DFT results

| Compound | Space group | measured | Method | Result |
|---|---|---|---|---|
| CHf2N2Zr | No. 107 | - | PET-OMat-S (machine-learned potential) | elastic tensor component C44 132.6 GPa; isotropic Poisson ratio (VRH) 0.236; longitudinal wave speed cL in a polycrystal 6.337 km s⁻¹; transverse acoustic velocity vT in polycrystalline form 3.726 km s⁻¹; Debye temperature from elastic constants 535.3 K |
| BeFeNiSi | No. 216 | - | PBEsol | elastic tensor component C44 161.2 GPa; isotropic Poisson ratio (VRH) 0.283; longitudinal wave speed cL in a polycrystal 7.696 km s⁻¹; transverse acoustic velocity vT in polycrystalline form 4.234 km s⁻¹; Debye temperature from elastic constants 661.9 K |
| β-Cl2Mg | - | - | SevenNet-0+D3(BJ) (machine-learned potential) | elastic tensor component C44 4.54 GPa; isotropic Poisson ratio (VRH) 0.249 |
| Al6In2S3Se3Te2 | No. 156 | - | MACE-MPA-0+D3(BJ) (machine-learned potential) | elastic tensor component C44 10.79 GPa; highest phonon frequency at q = 0 for the cell used in the calculation 410.8 1/cm; alloy formation enthalpy from the P3m1 parent compounds In8Te2Se3S3 and Al8Te2Se3S3 26.95 meV atom⁻¹; isotropic Poisson ratio (VRH) 0.259 |
| AlBi3Ga2 | No. 119 | - | PBEsol | elastic tensor component C44 27.05 GPa |
| TaNbRu2 | P4/mmm | - | PET-MAD-S 1.6 (machine-learned potential) | elastic tensor component C44 33.58 GPa; isotropic Poisson ratio (VRH) 0.383; longitudinal wave speed cL in a polycrystal 4.578 km s⁻¹; transverse acoustic velocity vT in polycrystalline form 1.997 km s⁻¹; Debye temperature from elastic constants 266.9 K |
| GaVC2 | R3m | - | MACE-MPA-0 (machine-learned potential) | elastic tensor component C44 47.91 GPa; isotropic Poisson ratio (VRH) 0.336; longitudinal wave speed cL in a polycrystal 6.981 km s⁻¹; transverse acoustic velocity vT in polycrystalline form 3.467 km s⁻¹; Debye temperature from elastic constants 505.3 K |
| Pb4SnSe4Te | R3m | Pb0.8Sn0.2Se0.8Te0.2 (alloy, Fm-3m): Debye temperature 189.3 K (from elastic constants, from measured sound speeds) | MACE-MPA-0 (machine-learned potential) | elastic tensor component C44 29.32 GPa; isotropic Poisson ratio (VRH) 0.287; longitudinal wave speed cL in a polycrystal 2.999 km s⁻¹; transverse acoustic velocity vT in polycrystalline form 1.639 km s⁻¹; Debye temperature from elastic constants 173.8 K |
| Cd2Pb3SeTe4 | No. 166 | - | MACE-MPA-0 (machine-learned potential) | elastic tensor component C44 17.92 GPa |
| PtSi4 | P4/nbm | - | PET-OMat-S (machine-learned potential) | elastic tensor component C44 37.82 GPa |
| C2SiTi | No. 186 | - | PET-OMat-S+D3(BJ) (machine-learned potential) | elastic tensor component C44 53.43 GPa; isotropic Poisson ratio (VRH) 0.317; longitudinal wave speed cL in a polycrystal 8.975 km s⁻¹; transverse acoustic velocity vT in polycrystalline form 4.645 km s⁻¹; Debye temperature from elastic constants 683.6 K |
| Hf3N6Nb2Ta | No. 156 | - | MACE-MPA-0 (machine-learned potential) | elastic tensor component C44 157.2 GPa; isotropic Poisson ratio (VRH) 0.273 |